{"formula": "Cu₂ZrF₆", "sg": "P3̄1m", "xc": "HSE06+D3", "calculated E_g^dir [eV]": 3.12, "density [g/cm³]": 4.64, "decomposition energy (negative if stable) [meV atom⁻¹]": 179}
{"formula": "NiCrO4", "sg": "Cmcm", "xc": "HSE06 hybrid DFT", "calculated E_g^dir [eV]": 3.08}
{"formula": "CdZnAsBr₇", "sg": "P6₃mc", "xc": "HSE06 hybrid DFT", "calculated E_g^dir [eV]": 1.93}
{"formula": "cristobalite-type PON", "sg": "I2₁2₁2₁", "xc": "HSE06 hybrid DFT", "calculated E_g^dir [eV]": 7.28}
{"formula": "NaCrCl₃", "sg": "Pnma", "xc": "r2SCAN+rVV10", "calculated E_g^dir [eV]": 0.31}
{"formula": "Li₃VO₄", "sg": "I4̄2m", "experiment": "Li3VO4 (Pmn21): optical gap = 3.87 eV (single crystal, UV-visible transmission edge)", "xc": "r2SCANh", "calculated E_g^dir [eV]": 5.53, "density [g/cm³]": 2.71}
{"formula": "TiClF₃", "sg": "C2/m", "xc": "r2SCAN+rVV10", "calculated E_g^dir [eV]": 3.08}
{"formula": "CaO₂", "sg": "I4₁/acd", "xc": "r2SCAN meta-GGA", "calculated E_g^dir [eV]": 3.79}
{"formula": "Rb₂HgO₂", "sg": "I4/mmm", "xc": "HSE06 hybrid DFT", "calculated E_g^dir [eV]": 3.70}
{"formula": "CrWO4", "sg": "I41md", "xc": "r2SCAN meta-GGA", "calculated E_g^dir [eV]": 0.38}
{"formula": "GeF₂", "sg": "P4₁2₁2", "xc": "HSE06 hybrid DFT", "calculated E_g^dir [eV]": 5.61}
{"formula": "SnGeS2", "sg": "R3m", "xc": "HSE06 hybrid DFT", "calculated E_g^dir [eV]": 0.32}
{"formula": "CdCl₂", "sg": "R3̄m", "experiment": "band gap = 6.4 eV (single crystal, near-normal-incidence reflectance)", "xc": "HSE06 hybrid DFT", "calculated E_g^dir [eV]": 5.05}
{"formula": "Mg2H(BH4)3", "sg": "C2", "xc": "HSE06 hybrid DFT", "calculated E_g^dir [eV]": 7.42}
{"formula": "LiNbO₃", "sg": "I4/m", "experiment": "LiNbO3 (R3c): smallest direct gap = 3.9 eV (single crystal, 298 K, direct transition)", "xc": "HSE06 hybrid DFT", "calculated E_g^dir [eV]": 5.78}
{"formula": "PaOF₃", "sg": "P2/m", "xc": "HSE06 hybrid DFT", "calculated E_g^dir [eV]": 5.30}
{"formula": "Ba₂HfTe₄", "sg": "Cmmm", "xc": "r2SCAN+rVV10", "calculated E_g^dir [eV]": 0.99}
{"formula": "BaCoN", "sg": "P4/mmm", "xc": "HSE06 hybrid DFT", "calculated E_g^dir [eV]": 0.52}
{"formula": "SrHgO₂", "sg": "R3̄m", "xc": "HSE06 hybrid DFT", "calculated E_g^dir [eV]": 4.26, "density [g/cm³]": 6.52, "decomposition energy (negative if stable) [meV atom⁻¹]": -193}
{"formula": "NaAlS2", "sg": "Pna21", "xc": "r2SCANh", "calculated E_g^dir [eV]": 5.09, "density [g/cm³]": 2.08, "decomposition energy (negative if stable) [meV atom⁻¹]": 7}
{"formula": "KCuF5", "sg": "P4/nmm", "xc": "r2SCAN meta-GGA", "calculated E_g^dir [eV]": 1.51}
{"formula": "PbMo₂O₇", "sg": "Cmc2₁", "xc": "r2SCAN meta-GGA", "calculated E_g^dir [eV]": 1.95}
{"formula": "hexagonal NiSe", "sg": "P6₃/mmc", "xc": "HSE06 hybrid DFT", "calculated E_g^dir [eV]": 1.77}
{"formula": "CsNp2O7", "sg": "P21", "xc": "r2SCAN meta-GGA", "calculated E_g^dir [eV]": 0.62}
{"formula": "CsSrBr₃", "sg": "Imma", "xc": "HSEsol", "calculated E_g^dir [eV]": 5.62, "density [g/cm³]": 3.82, "decomposition energy (negative if stable) [meV atom⁻¹]": 12}
{"formula": "CaTaO₂N", "sg": "Cc", "experiment": "CaTaO2N (alloy, Pnma): band gap = 2.44 eV", "xc": "HSE06 hybrid DFT", "calculated E_g^dir [eV]": 3.47, "density [g/cm³]": 7.08, "decomposition energy (negative if stable) [meV atom⁻¹]": 18}
{"formula": "Tl₂AgTaS₄", "sg": "C2/c", "xc": "HSE06 hybrid DFT", "calculated E_g^dir [eV]": 3.14}
{"formula": "RbAgHfTe₃", "sg": "Cmcm", "xc": "HSE06 hybrid DFT", "calculated E_g^dir [eV]": 0.37}
{"formula": "Rb₂CrF₅", "sg": "Cmcm", "xc": "r2SCAN meta-GGA", "calculated E_g^dir [eV]": 3.51}
{"formula": "ordered Sc₀.₂₅Al₀.₇₅N", "sg": "Pmn2₁", "xc": "HSE06 hybrid DFT", "calculated E_g^dir [eV]": 5.05}
{"formula": "LiPbLuF₆", "sg": "P6̄", "xc": "PBE0", "calculated E_g^dir [eV]": 6.29, "calculated E_g^SOC [eV]": 5.94, "density [g/cm³]": 7.17, "decomposition energy (negative if stable) [meV atom⁻¹]": 85}
{"formula": "Be(BF₄)₂", "sg": "I4₁22", "xc": "r2SCAN meta-GGA", "calculated E_g^dir [eV]": 9.54}